CsRb$_3$Pt$_2$H$_4$ in Amm2, #38 by BEEF-vdW -> volume per atom 26.0 Å^3/atom
Li$_2$SrGeSe$_2$S$_2$ in Fmm2, #42 by PET-OMAD-S (machine-learned potential) -> volume per atom 21.8 Å^3/atom
Ti$_6$Ga$_2$C in P4/mmm, #123 by HSE12s -> volume per atom 15.0 Å^3/atom
ZnTiIrGa in F$\bar{4}$3m, #216 by WC -> volume per atom 14.3 Å^3/atom
strontium peroxide (SrO$_2$) in Immm, #71, at 5 GPa by r²SCAN -> volume per atom 14.5 Å^3/atom [experimental value: SrO2 (I4/mmm) at ambient pressure: volume 13.76 Å³/atom (diffraction)]
SnSi$_5$ in I$\bar{4}$m2, #119, at 1.5 GPa by LDA -> volume per atom 21.3 Å^3/atom
TaMo$_6$ in R$\bar{3}$m, #166 by LDA -> volume per atom 15.4 Å^3/atom
antimony selenide (Sb$_2$Se$_3$) in P$\bar{1}$, #2 by rVV10 -> volume per atom 31.6 Å^3/atom [experimental value: Sb2Se3 (Pnma): volume 26.92 Å³/atom (diffraction)]
TiIrGe in P63/mmc by PET-OMAD-S (machine-learned potential) -> volume per atom 14.5 Å^3/atom
LiHClBr in Cm by PET-OMat-S (machine-learned potential) -> volume per atom 23.7 Å^3/atom
Si$_2$Ge$_3$C in Imm2, #44, ε$_{biax}$ = +0.5% in the (001) plane by HSE06 -> volume per atom 17.9 Å^3/atom
K$_4$InBr$_5$ in I4/m, #87 by PBEsol -> volume per atom 35.0 Å^3/atom